Calculated properties

## CuNiO$_2$, film with its surfaces parallel to the (100) planes, slab thickness of about 7 Å, indexed in the ordered cell, Cu atoms nearest the surface replaced with Na
r2SCAN results
total magnetic moment per atom: 0.1 μ_B/atom

## cuprite Cu$_2$O
PBEsol+SOC results
computed width of the largest electronic gap close to E$_F$: 0.441 eV
computed HOMO-LUMO gap: 0.441 eV
experiment: band gap 2.17 eV (cuprite)

## KCrOsO$_6$ (space group P312)
PBEsol results
remark: not the ground state
total magnetic moment per atom: 0.2 μ_B/atom

## BaRuZnP (space group P4/nmm), (100) facet, 5.9 Å slab
optB88-vdW results
remark: doubtful: it includes the strain energy of another functional's geometry
surface energy γ: 1.0 J/m²

## ordered Na$_{0.25}$Li$_{0.75}$PoSeS (space group C222)
AM05 results
density of electronic states g(E) within roughly 0.4 eV on either side of the Fermi level: 0.225 states/eV per atom

## Zr5Ge3 (space group P63/mcm), Hf substituting for Zr (15-fold site), 1 in 20
r2SCAN results
density of electronic states g(E) within roughly 0.4 eV on either side of the Fermi level: 0.493 states/eV per atom

## Ba4Sn2Bi5 (space group P2/m)
PET-OMat-S (machine-learned potential) results
formation energy: -0.7 eV/atom

## La$_4$CuZn (space group P4/mmm), neutral La-on-Zn antisite (La$_{Zn}$), 24-atom cell, chemical potentials of the pure elements
SG4 results
remark: doubtful: it includes the strain energy of another functional's geometry
formation enthalpy: 1.1 eV

## KAu$_3$Sn$_3$ (space group Pmmn)
optB86b-vdW results
remark: doubtful: it includes the strain energy of another functional's geometry
formation energy: -0.3 eV/atom

## Ga$_2$O$_3$ (space group R3m), Si-on-Ga substitution (Si$_{Ga}$) (5-fold site), sublattice concentration 1/14
HSE06 results
remark: doubtful: it includes the strain energy of another functional's geometry
substitution energy E$_{sub}$: -0.4 eV

## PtTe2 (space group P-3m1)
LDA results
density of electronic states g(E) within roughly 0.4 eV on either side of the Fermi level: 0.404 states/eV per atom

## AgIn3As2Se2 (space group P-4m2), Te substituting for As, 1 in 8
HSE06 results
computed width of the largest electronic gap close to E$_F$: 0.303 eV
computed HOMO-LUMO gap: 0.000 eV

## NbAu$_4$ (space group I4/m)
vdW-DF-C09 results
density of electronic states g(E) within roughly 0.2 eV on either side of the Fermi level: 0.919 states/eV per atom

## CaPt$_3$B (space group P$\bar{3}$1m), neutral Ca vacancy defect (Vac$_{Ca}$) (14-fold site), 30-site supercell
HISS results
density of electronic states g(E) within roughly 0.4 eV on either side of the Fermi level: 0.195 states/eV per atom

## ordered GeS$_{0.5}$Se$_{0.5}$ (space group P3m1)
HSE06 results
computed width of the largest electronic gap close to E$_F$: 0.442 eV
computed HOMO-LUMO gap: 0.442 eV
experiment: GeS0.5Se0.5 (alloy, Pnma): band gap 1.38 eV (polarised absorption and photoreflectance)

## Sr$_3$VN$_3$ (space group Cmcm)
HISS results
computed width of the largest electronic gap close to E$_F$: 2.360 eV
computed HOMO-LUMO gap: 2.360 eV